Computed values

cristobalite-type BAsO4 in I-4
functional: DFT-PBEsol
shear modulus (Hill average): 40.96 GPa
Young's modulus (Hill average): 97.37 GPa
elastic constant C11: 113.2 GPa
elastic constant C12: -11.98 GPa
elastic constant C13: 44.55 GPa

GaB3P4 in No. 215
functional: PET-OMAD-S (machine-learned potential)
shear modulus (Hill average): 95.81 GPa
Young's modulus (Hill average): 232.7 GPa
highest zone-centre vibration of the computed cell: 702.8 cm⁻¹
energy of mixing from BP and GaP in the F-43m structure: 196.9 meV/atom
Poisson's ratio (Hill average): 0.214
Vickers hardness (empirical estimate): 14.47 GPa

C40 chromium disilicide
functional: DFT-PBEsol
shear modulus (Hill average): 167.2 GPa
Young's modulus (Hill average): 396.9 GPa
elastic constant C11: 434.5 GPa
elastic constant C12: 73.65 GPa
elastic constant C13: 111.9 GPa
experimental value: shear modulus 153.3 GPa (single crystal), Young's modulus 347 GPa, C11 372.2 GPa (single crystal), C12 45.3 GPa (single crystal), C13 82.6 GPa (single crystal)

delafossite copper aluminum oxide in No. 166, at 4 GPa
functional: DFT-PBEsol
shear modulus (Hill average): 83.75 GPa
Young's modulus (Hill average): 220.3 GPa
elastic constant C11: 325.3 GPa
elastic constant C12: 86.80 GPa
elastic constant C13: 105.9 GPa

Li2InGaTe4 in No. 82
functional: PET-OMAD-S (machine-learned potential)
shear modulus (Hill average): 11.76 GPa
Young's modulus (Hill average): 30.80 GPa
highest zone-centre vibration of the computed cell: 337.9 cm⁻¹
energy of mixing from LiGaTe2 and LiInTe2 in the I-42d structure: 1.194 meV/atom
Poisson's ratio (Hill average): 0.309
longitudinal speed of sound in a polycrystal: 2.988 km/s

ScInN2 in No. 123
functional: DFT-PBEsol
shear modulus (Hill average): 120.8 GPa
Young's modulus (Hill average): 300.3 GPa
elastic constant C11: 382.1 GPa
elastic constant C12: 83.31 GPa
elastic constant C13: 127.2 GPa

cubic lead fluoride
functional: DFT-PBEsol
shear modulus (Hill average): 24.08 GPa
Young's modulus (Hill average): 65.45 GPa
elastic constant C11: 113.1 GPa
elastic constant C12: 59.58 GPa
elastic constant C44: 22.44 GPa
Poisson's ratio (Hill average): 0.359
experimental value: shear modulus 22.97 GPa (fluorite, 300 K, Hill average of single-crystal elastic constants, ultrasonic pulse), Young's modulus 60.6 GPa (β), C11 88.8 GPa (fluorite, single crystal), C12 47.2 GPa (cubic, single crystal, 300 K), C44 20.84 GPa (single crystal, single-crystal elastic measurement), Poisson's ratio 0.334 (fluorite, single crystal, 298 K, Hill average of single-crystal constants, resonance)

TiAgAl2 in No. 187
functional: EAM (force field)
remark: doubtful: it relaxed to a cell whose proportions differ from the given one's by over 8%
shear modulus (Hill average): 25.18 GPa
Young's modulus (Hill average): 68.92 GPa
elastic constant C11: 130.4 GPa
elastic constant C12: 74.31 GPa
elastic constant C13: 54.96 GPa
elastic constant C33: 156.4 GPa

β-cristobalite silica in No. 122
functional: DFT-PBEsol
shear modulus (Hill average): 29.24 GPa
Young's modulus (Hill average): 61.76 GPa
elastic constant C11: 84.22 GPa
elastic constant C12: -40.49 GPa
elastic constant C13: 14.09 GPa
experimental value: SiO2 (amorphous, fused quartz): shear modulus 31.2 GPa (298 K); SiO2 (amorphous, fused silica): Young's modulus 72 GPa (298 K)

Heusler TiCu2Al
functional: PET-OMAD-S (machine-learned potential)
shear modulus (Hill average): 50.45 GPa
Young's modulus (Hill average): 134.2 GPa
elastic constant C11: 157.5 GPa
elastic constant C12: 118.7 GPa
elastic constant C44: 93.63 GPa
Poisson's ratio (Hill average): 0.330

SrCa2NSb in P4/mmm
functional: DFT-PBE
shear modulus (Hill average): 44.58 GPa
Young's modulus (Hill average): 104.5 GPa
highest zone-centre vibration of the computed cell: 303.5 cm⁻¹
Poisson's ratio (Hill average): 0.173
longitudinal speed of sound in a polycrystal: 5.268 km/s
transverse speed of sound in a polycrystal: 3.314 km/s

TiMo2 in I4/mmm
functional: PET-MAD-S 1.6 (machine-learned potential)
shear modulus (Hill average): 73.40 GPa
Young's modulus (Hill average): 191.2 GPa
elastic constant C11: 296.5 GPa
elastic constant C12: 95.72 GPa
elastic constant C13: 105.7 GPa
elastic constant C33: 250.0 GPa